formula	space group	system	method	average volume per atom [A^3/atom]	measured
LiCuPbN2	P-4m2	at 4 GPa	SevenNet-l3i5 (machine-learned potential)	13.0	-
monoclinic Ni<sub>7</sub>CoGe<sub>4</sub>Si<sub>4</sub>	Pm	(010) in-plane biaxial strain of -2%	SevenNet-0 (machine-learned potential)	12.7	-
Sc2O3	R-3c	-	GGA-PBEsol	11.5	Sc2O3 (Ia-3): volume 11.92 Å³/atom (diffraction)
cristobalite-type germanium(IV) oxide	P4<sub>1</sub>2<sub>1</sub>2	-	GGA-PBE	15.7	GeO2 (P42/mnm): volume 9.22 Å³/atom (diffraction)
cubic tungsten(VI) sulfide	Pm-3m	-	GGA-PBE	25.7	-
monoclinic lanthanum scandium oxide	C2/m	(100) in-plane biaxial strain of -1.5%	r²SCAN	16.0	unstrained LaScO3 (Pnma): volume 13.31 Å³/atom (diffraction)
orthorhombic HgZn<sub>3</sub>S<sub>2</sub>Se<sub>2</sub>	Pmm2	-	PET-OMat-S (machine-learned potential)	23.4	-
rhombohedral Nb<sub>5</sub>C<sub>2</sub>N<sub>3</sub>	R-3m	(10-10) in-plane biaxial strain of +3%	GGA-PBE	11.5	-
ordered WS<sub>0.5</sub>Se<sub>0.5</sub>Te	P3m1, No. 156	(0001)-plane biaxial strain: -1.5%	DFT-LDA	20.5	-
Y2TeO6	R-3	-	GGA-PBEsol	17.2	Y2TeO6 (P212121): volume 13.08 Å³/atom (293 K, diffraction)
rhombohedral GaInPSb	R3m	-	PET-OMat-S (machine-learned potential)	28.1	-
monoclinic Zr<sub>3</sub>HfN<sub>4</sub>	C2/m	uniaxial strain ε = +2.4% along [100]	PET-OMat-S (machine-learned potential)	12.1	-
tetragonal Na<sub>4</sub>BN<sub>2</sub>Cl	P4/mmm	-	GGA-PBE	26.9	-
tetragonal VOCl<sub>3</sub>	P4<sub>2</sub>/mnm	1.5 GPa	PET-MAD-S 1.6+D3(BJ) (machine-learned potential)	19.0	-
Ti4C3	R3m	-2% uniaxial strain along [0001]	MACE-MPA-0 (machine-learned potential)	11.6	-
hexagonal Sn<sub>3</sub>Ti<sub>5</sub>	P6<sub>3</sub>/mcm	(0001) in-plane biaxial strain of -2.4%	GGA-PBE	18.5	unstrained Sn3Ti5 (P63/mcm): volume 19.13 Å³/atom (diffraction)
rhombohedral Ge<sub>3</sub>N<sub>2</sub>	R3m	-	r²SCAN+rVV10	13.6	-
rhombohedral Sc<sub>4</sub>Y<sub>3</sub>N<sub>7</sub>	R-3m	R-3m configuration, 14% heteroatomic pairs	PET-MAD-S 1.6 (machine-learned potential)	12.7	-
2H-WSe2	P63/mmc	+2% biaxial strain in the (0001) plane	GFN1-xTB (tight binding)	19.5	unstrained WSe2 (P63/mmc): volume 20.26 Å³/atom (diffraction)
orthorhombic MoW<sub>3</sub>S<sub>6</sub>Se<sub>2</sub>	Imm2	(010) in-plane biaxial strain of +1%	DFT-LDA	18.0	-
BaAl2ZrO6	R32	at 2 GPa	PET-OMAD-S (machine-learned potential)	10.7	-
hexagonal AlTa	P-6m2	-	GGA-PBEsol	16.9	-
RuCoSi4	P4/mmm	-	GGA-PBEsol	13.5	-
orthorhombic GeSi<sub>3</sub>	Pmn2<sub>1</sub>	(010) in-plane biaxial strain of +3%	SevenNet-l3i5 (machine-learned potential)	22.0	-
trigonal Al<sub>3</sub>As<sub>2</sub>Sb	P3m1	(11-20) in-plane biaxial strain of -3%	PET-OMat-S+D3(BJ) (machine-learned potential)	23.9	-
tetragonal Ti<sub>2</sub>HfPb<sub>3</sub>O<sub>9</sub>	P4/mmm	-	GGA-PBEsol	12.7	-
tetragonal NiPd<sub>2</sub>Ge<sub>2</sub>Si	P-4m2	-	GGA-PBEsol	14.5	-
beta-tungsten monoboride	-	uniaxial strain ε = -1.5% along [001]	MACE-MPA-0 (machine-learned potential)	10.4	unstrained WB (I41/amd): volume 10.27 Å³/atom (diffraction)
tetragonal NbTaCN	P4/mmm	(001) in-plane biaxial strain of +2.4%	LAK	11.8	-
rhombohedral In<sub>2</sub>PSb	R3m	uniaxial strain ε = -1.2% along [1-100]	SevenNet-l3i5 (machine-learned potential)	31.4	-
orthorhombic Re<sub>2</sub>V<sub>2</sub>TaSc	Imm2	8 GPa	CHGNet 0.3.0 (machine-learned potential)	15.7	-
trigonal Zn<sub>5</sub>MgO<sub>6</sub>	P3m1	uniaxial strain ε = -3% along [1-100]	GGA-PBEsol	11.8	-